{"formula": "MnNiAl", "sg": "P4/nmm", "xc": "hybrid DFT (HSE06)", "V/N [Å3/atom]": 11}
{"formula": "CaSn5Te6", "sg": "C2/m", "xc": "DFT (PBEsol)", "m_h* (harmonic average over directions) [m0]": 0.108, "G_H [GPa]": 27.10, "isotropic Young's modulus in the Voigt–Reuss–Hill (VRH) scheme [GPa]": 67.90, "Poisson's ratio (Voigt–Reuss–Hill average)": 0.253, "longitudinal wave speed c_L in a polycrystal [km/s]": 3.642}
{"formula": "Y2Pt2Sn", "sg": "Immm", "xc": "DFT (r2SCAN)", "average DOS within approximately ±0.2 eV of the Fermi level [states/eV per atom]": 0.585, "isotropically averaged Drude plasma energy [eV]": 4.091, "direction-averaged resistivity scaling figure of merit (ρ_0λ) [10⁻¹⁶ Ω m²]": 16.57}
{"formula": "BaAg5", "sg": "P6/mmm", "xc": "DFT (r2SCAN)", "theoretical band-gap energy [eV]": 0.0}
{"formula": "Cu4Pt", "sg": "C2/m", "xc": "SevenNet-l3i5 (machine-learned potential)", "E_form [eV per atom]": -0.1}
{"formula": "PtAl", "sg": "Pnma", "xc": "DFT (r2SCAN)", "remark": "doubtful: it relaxed to a cell whose proportions differ from the given one's by over 8%", "theoretical band-gap energy [eV]": 0.0, "experiment": "PtAl (cubic chiral B20 (FeSi type), P213): band gap 0 eV (metallic, no gap)"}
{"formula": "TiCo3Al2", "sg": "P4/mmm", "xc": "MS1", "magnetization M [μB per atom]": 0.2}
{"formula": "CdAu2Sn", "sg": "Pm", "xc": "WC", "remark": "doubtful: it includes the strain energy of another functional's geometry", "E_form [eV per atom]": -0.1}